First-principles data

Task: estimate the rev-vdW-DF2 result for Sn₂S₃Se (P3m1).
Answer: volume 24 Å³/atom

Task: estimate the LDA (VWN) result for Pd2In2Bi (P3m1) (on the lattice of Ni2In2Bi).
Answer: density of states within about 0.2 eV of the Fermi level 0.424 states/eV per atom

Q: What does AM05 give for lead copper hydride (PbCuH₄) (P4/mmm)?
A: The density of states within about 0.2 eV of the Fermi level is 0.205 states/eV per atom.

Experiment gives HfO2 (P21/c) a volume of 11.53 Å³/atom (diffraction).
Task: estimate the LDA result for rutile HfO₂.
Answer: volume 12 Å³/atom

Task: estimate the MACE-MPA-0 (machine-learned potential) result for yttrium scandium indium nitride (YSc₃InN₅) (Imm2) (at a pressure of 15 GPa).
Answer: volume 12 Å³/atom

Task: estimate the r²SCAN result for magnesium gallium aluminum oxide (Mg₃GaAlO₆) (R3m) (+1% [0001] uniaxial strain).
Answer: energy relative to the unstrained cell 0.766 meV/atom and uniaxial stress, positive in tension 2.276 GPa

Task: estimate the GGA-PBEsol result for the Mn-Zn compound MnZn₃ (Cmmm) (lattice fixed to that of MnCu₃).
Answer: computed band gap 0.0 eV

Task: estimate the PET-MAD-S 1.6 (machine-learned potential) result for barium cadmium fluoride (Ba₃CdF₈) (Pm3̄m).
Answer: lowest optical phonon at the zone centre (negative if imaginary) -77.13 cm⁻¹

Task: estimate the GW (G0W0@PBE) result for InAlPAs (P3m1) (uniaxial strain ∥ [112̄0]: +4.5%, transverse dimensions constant).
Answer: computed smallest direct gap 0.784 eV

Task: estimate the r²SCAN result for In₄P₃As (Pmm2).
Answer: electron effective mass 0.06 m_e

Task: estimate the GGA-PBEsol result for europium calcium titanium oxide (EuCaTi₂O₆) (P4/mmm) (remark: doubtful).
Answer: density of states within about 0.2 eV of the Fermi level 0.593 states/eV per atom and spin polarisation near the Fermi level 71.09 %

Task: estimate the SevenNet-0 (machine-learned potential) result for cobalt magnesium fluoride (CoMgF₄) (Cmmm).
Answer: bulk modulus 77 GPa

Task: estimate the SevenNet-l3i5 (machine-learned potential) result for ZnGeN₂ (R3m) (shear strain of +1.5% between the [112̄0] and [11̄00] directions).
Answer: energy relative to the unstrained cell 0.656 meV/atom and shear stress 1.176 GPa

Task: estimate the GFN1-xTB (tight binding) result for Al₄P₂AsSb (Cm).
Answer: bulk modulus 65 GPa

Q: What does GGA-PBEsol give for YNiC2 (Amm2) (-2% biaxial strain in the (001) plane)?
A: The density of states within about 0.2 eV of the Fermi level is 0.354 states/eV per atom, the mean Fermi velocity is 3.342 10⁵ m/s, the energy relative to the unstrained cell is 9.174 meV/atom and the mean in-plane stress, positive in tension is -6.253 GPa.

Q: What does GGA-PBE give for a 2D sheet of aluminum nitride (AlN)?
A: The ionization potential is 5.3 eV.

Task: estimate the rVV10 result for BiTeCl (P6₃mc).
Answer: volume 34 Å³/atom

Q: What does r²SCAN give for RhCoAl2 (P4/mmm) (remark: doubtful: it includes the strain energy of another functional's geometry)?
A: The formation energy is -0.9 eV/atom.

Q: What does PET-OMat-S (machine-learned potential) give for the Co-Ni compound Co₂Ni (Cm)?
A: The lowest optical phonon at the zone centre (negative if imaginary) is 150.5 cm⁻¹.

In the lab, unstrained BaSnO3 (cubic perovskite, Pm-3m) shows a smallest direct gap of 3.1 eV (single crystal, optical transmission).
Q: What does HSE give for barium tin oxide (BaSnO₃) (Cmmm) (lattice fixed to that of PbSnO₃)?
A: The computed smallest direct gap is 2.775 eV.

Task: estimate the PBE+U result for Ni₂PbSb₃O₈ (Ama2).
Answer: formation energy -1.5 eV/atom

When unstrained TiO2 (anatase, I41/amd) is measured, the smallest direct gap is 3.5 eV.
Task: estimate the HSEsol result for anatase TiO₂ (-1% [110] uniaxial strain).
Answer: computed smallest direct gap 3.879 eV

Q: What does GGA-PBE give for the In-Ni-Sn compound In₂NiSn (Fm3̄m)?
A: The density of states within about 0.2 eV of the Fermi level is 0.578 states/eV per atom and the mean Fermi velocity is 5.798 10⁵ m/s.

Q: What does MS2 give for cubic perovskite PbTiO₃?
A: The computed smallest direct gap is 1.875 eV.

Task: estimate the RPBE result for titanium tantalum vanadium silicide (Ti₂TaVSi₄) (Pmmm) (+2.4% [100] uniaxial strain).
Answer: density of states within about 0.2 eV of the Fermi level 0.595 states/eV per atom

Task: estimate the MACE-MPA-0 (machine-learned potential) result for lead gallium niobium oxide (Pb₂GaNbO₆) (P4/mmm) (under biaxial strain of +0.5% in the (100) plane).
Answer: volume 13 Å³/atom

As measured, unstrained SiO2 (C2221) has a volume of 15.08 Å³/atom (diffraction).
Task: estimate the GGA-PBE result for orthorhombic tridymite (SiO₂) (C222₁) (-2% [001] uniaxial strain).
Answer: volume 15 Å³/atom

Task: estimate the PET-OMAD-S (machine-learned potential) result for K2Zn3P2I2 (Ima2) (remark: doubtful; without LO-TO splitting).
Answer: highest zone-center phonon 426 cm-1

Q: What does SCAN give for LiLaRu2O6 (P4/mmm)?
A: The density of states within about 0.2 eV of the Fermi level is 0.226 states/eV per atom and the largest spin moment on one atom is 1.383 μB.

Q: What does PBE+U give for KZnCrF6 (Imma)?
A: The volume is 16 Å³/atom.

Experiment gives Sr2In2O5 (Ima2) a volume of 15.46 Å³/atom (diffraction).
Task: estimate the GGA-PBE result for brownmillerite-type Sr₂In₂O₅.
Answer: volume 16 Å³/atom

Q: What does revPBE give for sodium rhodium oxide (NaRhO₂) (Fd3̄m) (remark: without LO-TO splitting)?
A: The highest zone-center phonon is 499 cm-1.